GGA-PBEsol predicts that hexalithium uranate (R-3m) (+3% uniaxial strain along [1-100]) has a volume per atom of 11.5 Å³/atom. When unstrained Li6UO6 (R-3m) is measured, the volume is 11.35 Å³/atom (diffraction).